DFT results

At the HSEsol level, Ti3Se2S2Cl4 (P2) shows a calculated band gap of 0.8 eV. According to r2SCAN+U, Ni2LiO4 (R-3m) has a volume of 9 Å³/atom. According to r2SCAN+U+rVV10, Mo2Mn2O7F2 (Imm2) has a calculated band gap of 1.3 eV. According to HSE, ZrLa2SeS4 (Pbam) has a calculated least direct gap of 0.68 eV. According to DD-r2SCANH with spin-orbit coupling, elpasolite ScKRb2F6 has a calculated band gap of 12.2 eV. At the GGA-PBE level, Fe2NaCl7 (P2_1) shows a formation energy of -1.0 eV/atom. According to r²SCAN, Cs3Li2Cl5 (P-4m2) has a net magnetic moment of 0.0 μB/atom. According to r2SCAN+rVV10, VRbHSe (P4/mmm) has an energy above competing phases of 89 meV/atom. According to r2SCAN+rVV10, BeKH3 (Pnma) has a volume of 13 Å³/atom. Experiment gives BeKH3 (P21/c) a volume of 16.82 Å³/atom (diffraction). According to r2SCAN+rVV10, Li3NiMn4O8 (R-3m) has a density of 4.82 g/cm³ and a cohesive energy of 4.90 eV/atom. At the r2SCAN+U fit to orders, Monte Carlo level, MnCsCl4 (P4/mbm) shows a Néel temperature by the fit to orders of 216 K. At the GGA-PBE level, AlPd2Sr2 (Fdd2) shows a formation energy of -0.7 eV/atom. At the r2SCAN+U level, Re2CoO8 (Cm) shows a net magnetic moment of 0.0 μB/atom. In experiments on Re2CoO8 (P-3m1), the saturation moment per atom is 0.1818 μB (powder, 2 K, VSM M-H curve to 9 T). According to r²SCAN, U2Si (Pnma) has a volume of 21 Å³/atom. At the r²SCAN level, MgIn2S4 (P3m1) shows a volume of 24 Å³/atom. When MgIn2S4 (Fd-3m) is measured, the volume is 21.80 Å³/atom (diffraction). According to r²SCAN, Al3CeC3 (P6_3/mmc) has a density of 4.75 g/cm³, an energy above competing phases of -37 meV/atom, a cohesive energy of 5.72 eV/atom and a states at Fermi level of 0.17 per eV per atom.